Simulation summary

Compound  Symmetry  System  Theory  Remark  Result  measured
trigonal Nb₂S₆Sn  P3̄m1  -  PBE+D3(BJ)  -  B0 46 GPa  -
monoclinic CoMn₂NaO₆  C2/m  -  PBE+U  -  E_f -1.81 eV/atom  -
rhombohedral ordered LiCl₀.₅I₀.₅  R3̄m  -1.2% (101̄0) biaxial strain  PBE  -  elastic strain energy 0.795 meV per atom; average in-plane stress (tensile positive) -0.492 GPa  -
monoclinic C₄HfMo₂Zr  C2/m  -  PBEsol  -  DOS within ~0.2 eV of EF 0.327 states/eV per atom  -
CdCl2  Pnnm  on the lattice of CaCl2  LDA  -  B0 24 GPa  -
monoclinic Hf₂S₃Te₃V  Cm  -  vdW-DF  doubtful  volume per atom 27.1 Å^3/atom  -
ZnTe  F-43m  +1.5% uniaxial strain along [110]  PBE0@PBE  -  computed min. direct gap 2.582 eV  unstrained ZnTe (F-43m): band gap 2.26 eV
monoclinic Ge₅Si  P2₁  -  PBEsol  -  mh* (harmonic average over directions) 0.256 mₑ  -
orthorhombic F₅Fe₄O₃  Cmcm  -  PBEsol  not the ground state  DOS within ~0.4 eV of EF 0.646 states/eV per atom; spin polarisation near the Fermi level -62.39 %; largest local spin magnetic moment μ_spin 3.489 μ_B  -
monoclinic Al₅Cu₃  Pm  -  EAM (force field)  -  volume per atom 15.0 Å^3/atom  -
orthorhombic tungstia  Cmcm  -  r²SCAN+D3(BJ)  doubtful  ⟨dNN⟩ 1.802 angstrom  -
Al₂GaInSe₆  -  2D sheet, ε_biax = +2.4% in plane  PBE+D3(BJ)  -  computed energy band gap 0.64 eV  -
tetragonal NbO₆Pb₂Ti  P4/mmm  -  PBEsol  -  ρ_calc 8.554 g/cm³; ⟨dNN⟩ 2.131 angstrom; lattice constant a 3.984 angstrom; unit-cell edge length c 7.962 angstrom; mean distance d_avg of the 6 nearest atoms from the Nb site 1.998 angstrom  -
orthorhombic Al₂AsGaInP₃  Amm2  ordered, space group Amm2, 50% unlike pairs  PET-MAD-S 1.6 (machine-learned potential)  -  E_f -0.55 eV/atom  -
CuGe2Pb3O6  P4mm  -  rev-vdW-DF2  -  ρ_calc 7.587 g/cm³; ⟨dNN⟩ 2.161 angstrom; lattice constant a 3.854 angstrom; unit-cell edge length c 13.65 angstrom; mean distance d_avg of the 4 nearest atoms from the Pb site 2.312 angstrom  -
L10 iron palladium  -  -  PBE  -  magnetic moment 1.63 μB per atom  Fe0.5Pd0.5 (alloy, Fm-3m): saturation moment per atom 1.604 μB